DFT results

crystal	space group	case	measured	theory	volume [Å³ per atom]
Pt6SiGe	I-42m	-	-	MACE-MPA-0 (machine-learned potential)	15.3
chalcopyrite CdSiSb$_2$	-	-	-	DFT (LDA)	28.7
SrMg$_2$AuAg	Fmm2	-	-	DFT (LDA)	22.7
AlCu	P6/mmm	-	AlCu (C2/m): volume 14.03 Å³/atom (diffraction)	EAM (force field)	14.8
LaAgSi	I4$_1$md	biaxially strained by -1.2% in the (001) plane	-	DFT-HSE06	23.5
MoVIr$_2$	P4/mmm	-	-	DFT-PBEsol	14.0
FeN (iron mononitride)	I4/mmm	-	FeN (F-43m): volume 9.99 Å³/atom (diffraction)	DFT-r2SCAN	8.9
InAg$_3$	Pmmm	-	InAg3 (Pm-3m): volume 17.79 Å³/atom (diffraction)	SevenNet-0 (machine-learned potential)	19.3
Ga$_4$N$_2$PAs	P$\bar{4}$2m	-	-	PET-MAD-S 1.6 (machine-learned potential)	16.0
In$_4$Ga$_2$P$_3$As$_3$	P3m1	at 1 GPa	-	DFT-HSE06	24.9
VCo$_2$Al	Fm$\bar{3}$m	-	-	SevenNet-0 (machine-learned potential)	11.9
W5Ti3	Pm	-	-	MACE-MPA-0 (machine-learned potential)	16.2
CoAuSn4	P4/mmm	-	-	DFT-r2SCAN	22.1
FrCsAgGaCl$_6$	F$\bar{4}$3m	-	-	PBEsol+SOC	26.3
V$_3$Zn$_6$Al$_2$Ga	C2/m	biaxially strained by -1.5% in the (001) plane	-	DFT-HSE06	13.6
Mg6Ir2Cu	P-3m1	-	-	DFT (LDA)	15.8